First-principles data

compound  symmetry  case  measured  method  remark  calculated lowest direct bandgap [eV]
zinc-blende SiGe  F-43m  (110) surface, 9.8 Å film, hydrogen-capped  -  HSE06@PBE  -  1.679
sphalerite (zinc sulphide)  -  -  band gap 3.6 eV (sphalerite, at Γ)  DFT (LDA)  -  1.903
Mo2SSe3  Cm  sheet, 2 layers  -  HSE06@PBE  -  1.788
Sc2InN3  P-3m1  (10-10) surface, 8.4 Å film  -  DFT-PBEsol  -  0.321
WMoS3Se  Cm  sheet, 1 layer  -  HSE06@PBE  -  2.263
NaNCO  R3m  (11-20) surface, 6.9 Å film  -  HSE06@PBE  -  6.031
GaAlAs2  P3m1  -  -  HSE06@PBE  -  1.424
TaTiO$_{4}$  I4$_{1}$md  (110) surface plane, 9.5-Å-thick slab  -  PW91  -  0.338
epsilon-InSe  P-6m2  sheet, 2 layers  InSe (P-6m2): optical gap 1.9 eV (film, 2 layers, 300 K, photoluminescence)  PBE0@PBE  -  2.292
c-boron nitride  -  (110) surface plane, 9.0-Å-thick slab  BN (hexagonal layered, P63/mmc): smallest direct gap 6.36 eV (film, 300 K, photocurrent excitation spectroscopy)  PBE0@PBE  -  4.942
In$_{2}$SeS  Cm  -  -  HSE06@PBE  -  2.068
strontium telluride  -  film, in (001) orientation,, about 13 Å thick, with tin in place of the outermost strontium  -  HSE06@PBE  -  1.083
SnSiO$_{4}$  Pc  -  -  HSE06@PBE  -  5.147
Zn$_{2}$SrSb$_{2}$  P$\bar{3}$m1  (11$\bar{2}$0) surface plane, 4.5-Å-thick slab  bulk Zn2SrSb2 (P-3m1): band gap 0.27 eV (polycrystal, thermal gap from the Seebeck maximum)  DFT-r2SCAN  -  1.749
ScGe$_{2}$SbS$_{5}$  P3m1  nanosheet, 2-layer  -  rev-vdW-DF2  doubtful: the gap is so narrow that the bands may be crossed or inverted  0.081
Ge$_{2}$SeTe  Pmc2$_{1}$  nanosheet, 1 monolayer  -  DFT (LDA)  -  0.900
lead carbonate  -  film, in (010) orientation,, slab thickness of about 8 Å  -  HSE06@PBE  -  5.123
WMoTe4  Pmma  sheet, 2 layers  -  HSE06@PBE  -  1.481
HZO  Pmmn  (100) surface plane, 5.4-Å-thick slab  -  HSE06@PBE  -  4.414
Sn$_{3}$SSe$_{5}$  R3  -  Sn3SSe5 (alloy, P-3m1): optical gap 1.41 eV (300 K, piezoreflectance)  HSE06@PBE  -  1.394
lead sesquioxide  P2$_{1}$/c  (010) surface plane, 11.5-Å-thick slab  -  WC  -  0.940
1T-tin disulfide  -  nanosheet, 1 monolayer  bulk SnS2 (CdI2 type (C6), P-3m1): smallest direct gap 2.88 eV (direct transition, optical absorption)  HSE06@PBE  -  2.665
CaSrH$_{4}$  Pmc2$_{1}$  -  -  DFT-PBEsol  -  3.608
SnGeSSe  R3m  -  -  DFT-PBEsol  -  0.364